{"compound": "Ni3Pt2Ag2", "space_group": "R-3m", "method": "r2SCAN+rVV10", "volume [Å³/atom]": 13.8}
{"compound": "KPtCu", "space_group": "P4/nmm", "method": "r2SCAN+rVV10", "volume [Å³/atom]": 23.2}
{"compound": "Pd5Cu12As6", "space_group": "P31m", "method": "r²SCAN", "volume [Å³/atom]": 14.2}
{"compound": "PtMo2O8", "space_group": "P2/c", "method": "HSE06", "volume [Å³/atom]": 13.2}
{"compound": "Ti(CO3)2 (titanium(IV) carbonate)", "space_group": "Pa-3", "method": "r²SCAN", "volume [Å³/atom]": 11.8}
{"compound": "GdAs31Te16Se32", "space_group": "Cm", "method": "r2SCAN+rVV10", "volume [Å³/atom]": 26.1}
{"compound": "CaAuGa", "space_group": "Pnma", "method": "r²SCAN", "volume [Å³/atom]": 21.2, "lab value": "volume 21.31 Å³/atom (diffraction)"}
{"compound": "Ti8SnO", "space_group": "C2221", "method": "GGA-PBEsol", "volume [Å³/atom]": 15.7}
{"compound": "SrSn2As2", "space_group": "R-3m", "method": "r2SCAN+rVV10", "volume [Å³/atom]": 27.5, "lab value": "volume 27.27 Å³/atom (diffraction)"}
{"compound": "Ba10V6O25", "space_group": "P-6", "method": "HSE06", "volume [Å³/atom]": 18.4}
{"compound": "LiZr3Cd3TlB4", "space_group": "P3m1", "method": "r²SCAN", "volume [Å³/atom]": 16.1}
{"compound": "InGaSbAs", "space_group": "Pca21", "method": "HSE06", "volume [Å³/atom]": 28.4}
{"compound": "PaTaC2", "space_group": "R-3m", "method": "r²SCAN", "volume [Å³/atom]": 13.4}
{"compound": "CuAsF6 (copper(I) hexafluoroarsenate)", "space_group": "R-3", "method": "r2SCAN+rVV10", "volume [Å³/atom]": 12.1}
{"compound": "cubic hafnium pyrovanadate", "space_group": "Pa-3", "method": "r²SCAN", "volume [Å³/atom]": 17.5, "lab value": "volume 16.77 Å³/atom (diffraction)"}
{"compound": "CsMnSe2", "space_group": "C2/c", "method": "r2SCAN+rVV10", "volume [Å³/atom]": 32.1}
{"compound": "PdAlTe2", "space_group": "P-3m1", "method": "r2SCAN+rVV10", "volume [Å³/atom]": 27.4}
{"compound": "ZrVGe", "space_group": "I4/mmm", "method": "r²SCAN", "volume [Å³/atom]": 17.1}
{"compound": "Co2BeAl", "space_group": "Fm-3m", "method": "GGA-PBEsol", "volume [Å³/atom]": 10.0}
{"compound": "ScAl3C3", "space_group": "P63/mmc", "method": "HSE06", "volume [Å³/atom]": 11.5, "lab value": "volume 11.68 Å³/atom (diffraction)"}
{"compound": "LaCo9Ge4", "space_group": "I4/mcm", "method": "r²SCAN", "volume [Å³/atom]": 13.4}
{"compound": "VTe3", "space_group": "Cmcm", "method": "r2SCAN+rVV10", "volume [Å³/atom]": 25.2}
{"compound": "Ra7Ti8O24", "space_group": "Pm-3m", "method": "r2SCAN+rVV10", "volume [Å³/atom]": 13.3}
{"compound": "HoSeCl", "space_group": "Pmmn", "method": "rev-vdW-DF2", "volume [Å³/atom]": 28.1}